First-principles data

- YIr2P2, thin (100)-oriented layer, slab thickness of about 8 Å, surface indexed in the ordered cell: DFT (LDA) average DOS within approximately ±0.2 eV of the Fermi level 0.500 states/eV per atom
- 1T-TiSe2, substitutional Nb on the Ti site, on 1 of 9 sublattice sites: r2SCAN+D3(BJ)-ATM average DOS within approximately ±0.4 eV of the Fermi level 0.351 states/eV per atom
- rhombohedral Sc2ZrN2 [R-3m]: DFT (PBEsol) elastic constant C33 253.8 GPa, elastic constant C44 10.50 GPa, isotropic Poisson ratio (VRH) 0.345
- tetragonal LaScPd2 [P4/mmm], neutral La monovacancy, 32-atom supercell: hybrid DFT (HSE06) average DOS within approximately ±0.4 eV of the Fermi level 0.585 states/eV per atom
- monoclinic ordered Hf0.75Zr0.25NiGe [Pm]: DFT (r2SCAN) Hf–neighbour distance averaged over the 16 closest atoms 3.026 angstrom, Zr–neighbour distance averaged over the 16 closest atoms 3.035 angstrom
- trigonal Mo3S3Se2Te [P3m1], substitutional P on the Te site, on 1 of 4 sublattice sites: rVV10 calculated occupied-unoccupied gap 0.000 eV
- tetragonal V2MoAu [P4/mmm], neutral vanadium on the Au site, 32-atom supercell: r2SCAN+D3(BJ)-ATM average DOS within approximately ±0.4 eV of the Fermi level 1.014 states/eV per atom
- monoclinic Al2Ti2GeO9 [C2/m], substitutional F on the O site (site 1 of 7), on 1 of 18 sublattice sites: DFT (LDA) (remark: doubtful: it includes the strain energy of another functional's geometry) substitutional energy 0.77 eV
- orthorhombic InGaS3 [Cmc21]: r2SCAN+D3(BJ) lattice parameter a 3.763 angstrom, cell parameter along the b axis 19.20 angstrom, lattice constant c 6.153 angstrom, crystallographic density Dx 4.194 g/cm^3, mean nearest-neighbour distance 2.327 angstrom, average spacing between adjacent layers 9.601 angstrom; vs measured: a = 3.811, b = 19.06, c = 6.194 Å (on the paper's own axes)
- orthorhombic ZnSiO3 [Pnma]: SevenNet-0 (machine-learned potential) compression modulus 225 GPa; vs measured: ZnSiO3 (ilmenite): bulk modulus 216 GPa (K' assumed 4, static compression XRD)
- rhombohedral AuSn2Sb [R-3m], (10-10) face, film thickness 7.3 Å: OFR2 (remark: doubtful: it includes the strain energy of another functional's geometry) surface formation energy 0.48 J/m²
- cubic La2Hf3O9 [I23], substitutional In on the Hf site, on 1 of 6 sublattice sites: RS-DDH (remark: doubtful) calculated largest energy gap near the Fermi level 2.548 eV
- tetragonal Au3Ag [I4/mmm]: WC average DOS within approximately ±0.2 eV of the Fermi level 0.279 states/eV per atom, average Fermi velocity 12.07 10⁵ m/s
- α-Ga2O3, (0001) face, film thickness 4.5 Å: rSCAN ionization potential (IP) 6.38 eV
- orthorhombic Mn2PtNi9 [Cmmm], neutral Ni monovacancy (site 3 of 4), pure-element reservoirs, 24-atom supercell: DFT (PBEsol) E_f 1.87 eV
- monoclinic YHOS [P21/m], (0 1 0) face, film thickness 5.8 Å: DFT (r2SCAN) surface formation energy 0.84 J/m²
- tetragonal PtAg3 [I4/mmm], (1 0 0) face, film thickness 4.0 Å: DFT (r2SCAN) work function 4.62 eV
- monoclinic Ca2YCu4Ge4 [C2/m], substitutional Sr on the Ca site, on 1 of 6 sublattice sites: DFT (r2SCAN) lattice parameter a 7.923 angstrom, cell parameter along the b axis 13.93 angstrom, lattice constant c 4.260 angstrom, average bond length at the dopant site (12 nearest neighbors) 3.092 angstrom, ΔV/V (per-atom volumes) 1.323 %
- tetragonal Bi2O2Se [I4/mmm], substitutional Ga on the Bi site, on 1 of 10 sublattice sites: GW (G₀W₀@r2SCAN) calculated largest energy gap near the Fermi level 1.260 eV, calculated occupied-unoccupied gap 1.260 eV
- tetragonal Fe3Co2Ni [P4mm], (1 1 0) face, film thickness 5.2 Å: DFT (PBEsol) magnetic moment 2.09 μ_B/atom
- monoclinic MgCu2P2O8 [C2], neutral O monovacancy (site 3 of 4), 52-atom supercell: r2SCANh calculated largest energy gap near the Fermi level 2.094 eV, calculated occupied-unoccupied gap 0.176 eV, net spin magnetic moment per cell 6 μB, highest spin magnetic moment among all atomic sites 0.772 μB
- InBiTe2 [R-3m], (11-20) surface, 6.7 Å film: DFT (r2SCAN) mean nearest-neighbour distance 3.104 angstrom, height difference between the highest and lowest nuclei in the film 4.486 angstrom, minimum interatomic distance 3.022 angstrom
- trigonal Ag3CuAl2 [P3m1], substitutional Si on the Al site (site 2 of 2), on 1 of 8 sublattice sites: hybrid DFT (HSE06) substitutional energy 0.79 eV
- rhombohedral Co2AgCu [R3m], (11-20) face, film thickness 7.8 Å: hybrid DFT (HSE06) (remark: doubtful: it includes the strain energy of another functional's geometry) surface formation energy 1.05 J/m²
- rhombohedral InGaNAs [R3m], (11-20) face, film thickness 7.4 Å: DFT (PBEsol) calculated E_gap 0.34 eV
- tetragonal Y5SiSe4 [I4/m], (1 0 0) face, film thickness 4.5 Å: MS1 work function 2.68 eV
- tetragonal GeTe [P4/m], (1 0 0) face, film thickness 11.1 Å: vdW-DF3-opt2 CBM depth below vacuum 4.26 eV; vs measured: GeTe (R3m): electron affinity 4.2 eV (2e+20 carriers per cm³, from Al-Al2O3-GeTe junction, tunnelling)
- tetragonal Ti5Ta3N4 [P4mm], substitutional Cl on the N site (site 4 of 4), on 1 of 16 sublattice sites: SOGGA average DOS within approximately ±0.4 eV of the Fermi level 0.744 states/eV per atom
- trigonal KCdSbCl6 [P312], neutral K interstitial, 27-atom supercell: MS2 net spin magnetic moment per cell 1 μB, highest spin magnetic moment among all atomic sites 0.355 μB
- triclinic ordered Hf1.5Ti2.5Ru [P1]: DFT (PBEsol) formation energy -0.27 eV per atom
- Hf4S7Te [Pm], Sb substituting for Te, 1 in 4: r2SCAN+D3(BJ) lattice parameter a 6.363 angstrom, cell parameter along the b axis 3.631 angstrom, lattice constant c 12.26 angstrom, average bond length at the dopant site (3 nearest neighbors) 2.928 angstrom, ΔV/V (per-atom volumes) -0.152 %
- monoclinic Te4AsP3S2 [Cm]: rVV10 cell volume per atom 27.0 Å^3/atom